h-GaTe, atomically thin sheet, 2 monolayers / r2SCAN / calculated direct gap E_g,dir: 1.796 eV [experimental value: GaTe (P63/mmc): smallest direct gap = 1.45 eV (film, optical transmission)]
WS2 (P63/mmc), atomically thin sheet, layer count 1 / HSE06@PBE / calculated direct gap E_g,dir: 2.446 eV [experimental value: bulk WS2 (P63/mmc): smallest direct gap = 1.97 eV (spectroscopic ellipsometry)]
ordered Mg0.25Zn0.75O (Amm2) / GLLB-SC / calculated direct gap E_g,dir: 3.151 eV [experimental value: Mg0.25Zn0.75O (alloy, P63mc): band gap = 3.83 eV (film, optical absorption)]
chalcopyrite-type ZnSnSb2(110) surface, d_slab = 4.4 Å / revPBE+D3(BJ) / calculated direct gap E_g,dir: 0.863 eV [experimental value: bulk ZnSnSb2 (chalcopyrite, I-42d): band gap = 0.4 eV (298 K)]
WO2Cl2 (Pmc21), atomically thin sheet, 2 monolayers / HSE06@PBE / calculated direct gap E_g,dir: 3.333 eV [experimental value: bulk WO2Cl2 (Cc): band gap = 2.8 eV (UV-vis diffuse reflectance)]
Ta2VN3(10-11) surface (P-62m), d_slab = 4.8 Å / r2SCAN (remark: doubtful: the gap is so narrow that the bands may be crossed or inverted) / calculated direct gap E_g,dir: 0.217 eV
AlNO4(100) surface (I-4), d_slab = 6.9 Å / PBE0@PBE / calculated direct gap E_g,dir: 5.145 eV
Nb2AsP (Imm2), (010) surface, 3.4 Å film / PBE (remark: doubtful: the gap is so narrow that the bands may be crossed or inverted) / calculated direct gap E_g,dir: 0.077 eV
Sc2Te3 (R-3m), atomically thin sheet, 2 monolayers / HSE06 / calculated direct gap E_g,dir: 1.847 eV
γ-TeO2(010) surface, d_slab = 7.7 Å / PBEsol / calculated direct gap E_g,dir: 3.048 eV [experimental value: bulk TeO2 (alpha-TeO2 (paratellurite), P41212): smallest direct gap = 3.79 eV (powder, diffuse reflectance spectroscopy)]
delta-H4NBr(110) surface, d_slab = 11.2 Å / PBE0@PBE / calculated direct gap E_g,dir: 5.681 eV
TiS3 (P21/m), atomically thin sheet, 2 monolayers / LDA / calculated direct gap E_g,dir: 0.183 eV [experimental value: bulk TiS3 (P21/m): band gap = 1.0 eV]